Compound  Symmetry  Theory  Mean atomic volume [Å^3/atom]  expt.
CoF6LiNa2  P-31m  r2SCAN+U  12.3  -
N8Si6Sr  Imm2  DFT-r2SCAN  11.7  volume 11.64 Å³/atom (diffraction)
Tl2PbSe3  I4/mmm  DFT-r2SCAN  28.2  -
CrNaSe2  R-3m  DFT-r2SCAN  20.7  volume 20.34 Å³/atom (4 K, diffraction)
MgF (magnesium monofluoride)  P4/nmm  DFT-r2SCAN  14.4  -
LuRbS2  R-3m  r2SCAN+rVV10  25.7  volume 26.25 Å³/atom (293 K, diffraction)
LuGa3  Pm-3m  r2SCANh  18.0  volume 18.11 Å³/atom (diffraction)
AuSbSe  Pca21  r2SCAN+D4  25.9  -
BeF2 (beryllium difluoride)  P41212  r2SCAN+rVV10  10.8  BeF2 (P6222): volume 12.43 Å³/atom (diffraction)
211 MAX phase AlCNb2  -  DFT-r2SCAN  14.6  -
NaPdCd2  Fm-3m  DFT-r2SCAN  18.9  -
LiSiBO4  I-4  DFT-HSE06  9.4  volume 9.29 Å³/atom (diffraction)
BaGeMg2Sn  I4mm  DFT-r2SCAN  27.1  -
Zr2Be  I4/mmm  DFT-PBE  18.5  -
AgS2Tm  Pmma  r2SCAN+rVV10  23.9  -
HfHg  P4/mmm  DFT-PBEsol  20.1  -